Ga<sub>3</sub>P<sub>2</sub>As [No. 156], with the lattice vectors of Al<sub>3</sub>P<sub>2</sub>As | GGA-PBEsol | calculated bandgap: 1.1 eV
PdPtNi<sub>2</sub>GeSi [No. 99], uniaxial strain ε = -0.8% along [110] | r²SCAN | volume per atom: 13 Å³/atom
Cs<sub>2</sub>VI<sub>3</sub>F [No. 71], uniaxial strain ε = +3% along [010] | r²SCAN | volume per atom: 38 Å³/atom
ordered Sr<sub>0.2</sub>Ca<sub>0.8</sub>O [No. 12], (001) plane strained biaxially by +0.8% | GGA-PBEsol | total (electronic + ionic) dielectric constant: 18
Ni<sub>2</sub>Sn [No. 129] | GGA-PBEsol | volume per atom: 14 Å³/atom
Ag2HgCl2Br2 [C2] | DD-PBE0 | calculated E<sub>g</sub> (direct): 3.301 eV
Mo<sub>3</sub>RhPt<sub>2</sub> [No. 123], with the lattice vectors of Ta<sub>3</sub>RhPt<sub>2</sub> | r²SCAN | DOS near E<sub>F</sub> (about ±0.2 eV): 0.857 states/eV per atom | orientationally averaged unscreened plasma frequency: 4.966 eV | in-plane Drude plasma frequency: 5.409 eV | bulk resistivity × MFP, directional mean: 10.28 10⁻¹⁶ Ω m² | basal-plane resistivity scaling figure of merit (ρ<sub>0λ</sub>): 8.830 10⁻¹⁶ Ω m² | ρλ figure of merit for c-axis transport: 15.33 10⁻¹⁶ Ω m²
Al<sub>4</sub>N<sub>3</sub>As [No. 166] | SOGGA | volume per atom: 11 Å³/atom
Ti3Mo [Immm] | LDA | volume per atom: 16 Å³/atom
Cd<sub>2</sub>Si<sub>2</sub>PSbAs<sub>2</sub> [No. 5] | r²SCAN | ΔH<sub>f</sub>: -0.2 eV atom⁻¹
thortveitite-type In<sub>2</sub>Si<sub>2</sub>O<sub>7</sub> | AM05 | volume per atom: 12 Å³/atom; vs measured: volume = 11.89 Å³/atom (300 K, diffraction)
SnTiS<sub>2</sub>Se<sub>2</sub> [No. 156], P = 8 GPa | rev-vdW-DF2 | calculated bandgap: 0.0 eV
FeCo<sub>2</sub>PdN [No. 123] | optB86b-vdW | ΔH<sub>f</sub>: -0.1 eV atom⁻¹
Hf4Ge3C [Pm-3m] | PET-OMAD-S (machine-learned potential) | G<sub>VRH</sub>: 79.06 GPa | modulus of elasticity (Hill average): 199.4 GPa | maximum phonon frequency at Γ (simulation cell): 273.1 1/cm | Hill-averaged Poisson ratio: 0.261 | isotropic aggregate V<sub>P</sub>: 4.684 km s⁻¹ | shear sound speed (polycrystalline): 2.663 km s⁻¹
LiSrP [No. 129] | GAM | softest optical mode frequency at q = 0 (negative if unstable): 93.01 1/cm
CaIrCoSi<sub>2</sub> [No. 119] | r²SCAN | ρλ figure of merit for c-axis transport: 12.96 10⁻¹⁶ Ω m²